Task: estimate the r2SCAN0 result for ThB2O5 in C2/c, monoclinic.
Answer: ΔEf -3.25 eV/atom

Task: estimate the r2SCAN result for NiFeHf3Mo17S39 in P1, triclinic.
Answer: V/N 18.9 Å³ per atom

Task: estimate the r2SCAN+U result for LiFeO2 (lithium iron(III) oxide) in Pnma, orthorhombic.
Answer: ΔEf -1.92 eV/atom
Experiment gives LiFeO2 (alloy, Fm-3m) a formation enthalpy of -750.7 kJ/mol (solution calorimetry).

Task: estimate the the study of doping limits (r2SCAN, against HSE06's band edges) result for Ca3PbSn4O12 in Pm, monoclinic.
Answer: CBM energy minus n-type Fermi-level pinning energy 0.23 eV

Q: What does r2SCAN (on a learned potential's structures, which DFT didn't relax again where its forces were small, with any size correction from that potential's own relaxations) give for MgAlBO4 in Pnma?
A: The diffusion barrier of interstitial copper along the most favourable path is 0.56 eV.

Q: What does r2SCAN+U give for Cu3O4 in P4/mnc, tetragonal?
A: The mass per unit volume is 5.33 g cm⁻³ and the energy above the convex hull of competing phases is 113 meV atom⁻¹.

Task: estimate the HSE06 result for InGaAl2O6 in C2/c, monoclinic.
Answer: V/N 11.6 Å³ per atom

Q: What does rev-vdW-DF2 give for HgC12F23 in P-1?
A: The ΔEf is -1.12 eV/atom.